Simulation summary

Compound	Symmetry	Case	Method	Remark	Result	experiment
wurtzite-stannite Cu2MgS4Si	-	nickel substituting for silicon (Ni_Si), 1 of 4 replaced	DFT-PBEsol	-	net spin moment of the cell 2 μB; largest spin moment on one atom 0.939 μB	-
Co2CrIr	Cmcm	-	DFT (r2SCAN)	doubtful	density of states within about 0.2 eV of the Fermi level 0.623 states/eV per atom; spin polarisation near the Fermi level -54.53 %; largest spin moment on one atom 2.425 μB	-
YGa6	P4/nbm	(101) surface, 9.2 Å film	HISS	doubtful: it includes the strain energy of another functional's geometry	surface energy 1.06 J/m2	-
As4CaMn6	P-6m2	neutral calcium antisite on the arsenic site (Ca_As) (9-fold site), 33 atoms per supercell, pure elements as reference	DFT-PBEsol	not the ground state	formation energy 6.04 eV	-
UPd2Ge2	I4/mmm	-	HSEsol	not the ground state	density of states within about 0.2 eV of the Fermi level 0.617 states/eV per atom; spin polarisation near the Fermi level 13.33 %; largest spin moment on one atom 2.517 μB	ordered moment = 1.97 μB (powder, for U, 4.2 K, neutron diffraction)
AuMg6Pt5	P2/m	calcium substituting for magnesium (Ca_Mg) (next to 2 Au, 4 Mg and 6 Pt), 1 of 12 replaced	DFT-PBEsol	-	substitution energy 0.59 eV	-
Nb2RhS6	-	sheet	DFT (r2SCAN)	-	density of states within about 0.4 eV of the Fermi level 0.306 states/eV per atom	-
LiBaOH	P4/nmm	neutral Ba vacancy, 32-atom cell, from the pure elements	DFT-PBEsol	-	formation energy 6.80 eV	-